| crystal | symmetry | system | experiment | method | remark | result |
|---|---|---|---|---|---|---|
| Ti-Fe-Al compound Ti<sub>3</sub>Fe<sub>8</sub>Al | #156 | - | - | DFT (r2SCAN) | doubtful | density ρ 6.537 g/cm3; avg. NN distance r<sub>NN</sub> 2.516 angstrom; a-axis length 4.813 angstrom; lattice parameter c 7.818 angstrom; avg. 1NN shell distance (Fe site) 2.581 angstrom |
| C<sub>6</sub>H<sub>16</sub>I<sub>2</sub>N<sub>2</sub>Pd | #15 | under an applied pressure of 4 GPa | - | r²SCAN-L | - | electron band mass 1.08 m_e |
| Na<sub>2</sub>BeGeP<sub>2</sub> | #156 | - | - | N12 | - | formation energy -0.28 eV/atom |
| Li3AuI4 | Amm2 | - | - | DFT (PBEsol) | - | aggregate shear-wave velocity V<sub>S</sub> 1.044 km/s; elastic Debye temperature θ<sub>D</sub> 110.8 K |
| HfFeBC | P4/nmm | +4.5% biaxial strain in the (001) plane | - | hybrid DFT (HSE06) | not the ground state | D(E) averaged from about 0.2 eV below to about 0.2 eV above E<sub>F</sub> 0.298 states/eV per atom; spin polarisation in the vicinity of the Fermi level 0.20 %; largest atomic spin magnetic moment 2.245 Bohr magnetons |
| Sc-Pb compound Sc<sub>5</sub>Pb<sub>4</sub> | #12 | - | - | DFT-LDA | - | D(E) averaged from about 0.2 eV below to about 0.2 eV above E<sub>F</sub> 0.775 states/eV per atom |
| β-mercuric sulfide | - | +3.6% strain along the [110] axis, no transverse cell relaxation | HgS (F-43m): optical gap = 0.54 eV (film, absorption edge from transmission and reflection) | ωB97X | - | calculated lowest direct bandgap 4.419 eV |
| Ti2MoPt | P4/mmm | - | - | DFT (PBEsol) | doubtful | average band velocity magnitude at E<sub>F</sub> 3.196 10⁵ m/s |
| TeAsCl | #156 | - | - | HSE06+D3 | doubtful: two programs disagree under rev-vdW-DF2 | electron band mass 0.20 m_e |
| Cu-In-Au compound Cu<sub>2</sub>In<sub>3</sub>Au<sub>2</sub> | #12 | - | - | DFT (r2SCAN) | - | mean atomic volume 18.4 Å3/atom |
| CBr2S4 | Pna21 | - | - | rVV10 | without LO-TO splitting | highest Γ-point phonon frequency 990 cm^-1 |
| L21 MnPd<sub>2</sub>Sn | - | - | a = 6.38 Å (L21, 298 K) | DFT (r2SCAN) | - | a-axis length 6.396 angstrom; density ρ 9.812 g/cm3; avg. NN distance r<sub>NN</sub> 2.769 angstrom |
| mercury(II) iodide | #36 | - | HgI2 (phase not stated): hole mass = 1.025 m_e (in the basal plane, polaron mass, at 5 K or lower, cyclotron resonance) | DFT-LDA | doubtful | hole eff. mass (directional harmonic avg.) 0.854 m_e |
| thallium gallium fluoride (TlGaF<sub>6</sub>) | #148 | biaxial ε<sub>∥</sub> = +3%, (0001) plane | - | optB88-vdW | - | electron band mass 0.61 m_e |
| titanium platinum silicide (TiPtSi<sub>2</sub>) | #47 | - | - | AM05 | - | D(E) averaged from about 0.2 eV below to about 0.2 eV above E<sub>F</sub> 0.539 states/eV per atom; average band velocity magnitude at E<sub>F</sub> 4.459 10⁵ m/s |
| Co-Ni-Al compound CoNi<sub>2</sub>Al<sub>3</sub> | #123 | - | - | SevenNet-0 (machine-learned potential) | - | formation energy -0.66 eV/atom |